Calculated properties

Ti3Ir2NiAl3 (space group P-62m) by optPBE-vdW → E_f -0.8 eV/atom
tetragonal zircon BiVO4 (space group I41/amd), +0.8% uniaxial strain along [100] by HSE06 → cell volume per atom 14 Å³/atom [experiment: unstrained BiVO4 (I41/amd): volume 14.63 Å³/atom (diffraction)]
tetragonal LiCaN (lithium calcium nitride) (space group P42/mmc) by PBEsol → bulk modulus K 69 GPa
LaGeAl3 (space group I4mm) by HSE06 → lowest zone-center optical phonon frequency (negative if imaginary) 105.3 1/cm
trigonal NaGeSb (space group P3m1) by HSE06 → calculated E_g^dir 0.933 eV
rhombohedral ordered LaIn0.5Ga0.5O3 (space group R-3) by LDA → cell volume per atom 12 Å³/atom
monoclinic ordered CdSnP1.5Sb0.5 (space group C2) by LDA → cell volume per atom 26 Å³/atom
rhombohedral Pb3PtS7Te (space group R3m) by rev-vdW-DF2 → shear modulus (VRH average) 4.64 GPa, aggregate Young's modulus Y (VRH) 13.16 GPa, C11 45.66 GPa, C12 24.37 GPa, C13 18.84 GPa, C33 31.97 GPa
hexagonal W2V3C5 (tungsten vanadium carbide) (space group P-6m2) by PBEsol → e-ph resistivity at 300 K (I ∥ ab) 42.07 μΩ·cm, c-axis electron-phonon resistivity at 300 K 154.5 μΩ·cm, EPC constant λ 0.880, 300 K electron mean free path 2.164 nm
tetragonal Ti4O5 (titanium oxide) (space group I4/m) by HSE06 → electronic density of states near the Fermi level (within about 0.2 eV) 0.301 states/eV per atom
InAl3PAs3 (space group Pmm2), at 8 GPa by r²SCAN → cell volume per atom 22 Å³/atom
NiAs-type IrSb, +1.2% uniaxial deformation along [1-100] by HSE06 → calculated energy band gap 0.0 eV
tetragonal KLiAgVTe4 (space group I-4), with the lattice vectors of KNaLiVTe4 by PET-MAD-S 1.6+D3(BJ) (machine-learned potential) → lowest zone-center optical phonon frequency (negative if imaginary) 36.90 1/cm
orthorhombic PNS (space group I212121) by r²SCAN → E_f -0.2 eV/atom
PtMn (space group Pm-3m) by LDA (remark: not the ground state) → cell volume per atom 14 Å³/atom [experiment: PtMn (P4/mmm): volume 13.79 Å³/atom (diffraction)]
Ti2V3Fe (space group R-3m) by PBEsol → cell volume per atom 14 Å³/atom
B1 BaO, (001) in-plane biaxial strain of +1.2% by LDA → lowest zone-center optical phonon frequency (negative if imaginary) 65.51 1/cm, relative permittivity ε_r (electronic contribution, averaged over directions) 4.293, polarization-averaged long-wavelength refractive index 2.072, signed birefringence (n_ε − n_ω) 0.013 [experiment: unstrained BaO (Fm-3m): electronic permittivity 4 (298 K), refractive index 1.98 (at 589 nm, made by fusion)]
cubic NbRh2Zn intermetallic (space group Fm-3m) by r²SCAN → electronic density of states near the Fermi level (within about 0.2 eV) 0.733 states/eV per atom, mean magnitude of the group velocity on the Fermi surface 2.811 10⁵ m/s, polarization-averaged intraband plasma energy 3.409 eV, product of resistivity and electron mean free path, averaged over directions 13.44 10⁻¹⁶ Ω m²
tetragonal ordered In0.4Ga0.6As (space group I-4m2) by SevenNet-l3i5 (machine-learned potential) (remark: without LO-TO splitting) → ω_max(Γ) 235 1/cm [experiment: In0.4Ga0.6As (alloy, F-43m): highest zone-centre phonon 260 cm⁻¹ (far-infrared reflectivity)]
tetragonal YZnCuSi2 (yttrium zinc copper silicide) (space group I-4m2) by HSE06 → electronic density of states near the Fermi level (within about 0.2 eV) 0.234 states/eV per atom, shear modulus (VRH average) 57.79 GPa, aggregate Young's modulus Y (VRH) 146.2 GPa, C11 185.6 GPa, C12 42.71 GPa, C13 74.40 GPa
cubic LiZrPdGa intermetallic (space group F-43m) by PBEsol → cell volume per atom 15 Å³/atom
orthorhombic MgCdInBi intermetallic (space group Pmmm) by r²SCAN → E_f 0.0 eV/atom
RuRhZnSn (space group F-43m) by r2SCAN+SOC → cell volume per atom 15 Å³/atom
tetragonal ordered In0.5Al0.5N (space group P-4m2), under 6 GPa by PBEsol+D3 → calculated E_g^dir 1.443 eV [experiment: In0.5Al0.5N (alloy, wurtzite, P63mc): optical gap 2.56 eV (film, sputtered on sapphire, degenerate n-type 10^20-10^21 cm-3, Burstein-Moss shifted)]
tetragonal CaFe2S4 (calcium iron sulfide) (space group I4/m) by r²SCAN → E_f -1.0 eV/atom
tetragonal Au2AgZn intermetallic (space group P4/mmm) by LAK (remark: doubtful) → mean magnitude of the group velocity on the Fermi surface 11.34 10⁵ m/s
rhombohedral SrAg2Se2 (strontium silver selenide) (space group R-3m) by SevenNet-0 (machine-learned potential) → E_f -0.8 eV/atom
BaAuSi (space group P63/mmc) by BLYP → lowest zone-center optical phonon frequency (negative if imaginary) 45.28 1/cm
tetragonal Bi2O2Te (space group I4/mmm), +1.6% biaxial (110) strain at constant perpendicular cell length by HSE06 → lowest zone-center optical phonon frequency (negative if imaginary) -36.18 1/cm
trigonal ordered ZrS0.5Se0.5Te (space group P3m1), +1% uniaxial deformation along [11-20] by vdW-DF3-opt2 → electronic density of states near the Fermi level (within about 0.2 eV) 0.248 states/eV per atom, strain-induced change in total energy 0.610 meV per atom, longitudinal stress in uniaxial tension (+) or compression (−) 0.793 GPa
tetragonal Mg4AuSn intermetallic (space group I422) by LDA (VWN) → electronic density of states near the Fermi level (within about 0.2 eV) 0.411 states/eV per atom
orthorhombic ordered Hg0.75Zn0.25Se0.5Te0.5 (space group Amm2) by r²SCAN → cell volume per atom 31 Å³/atom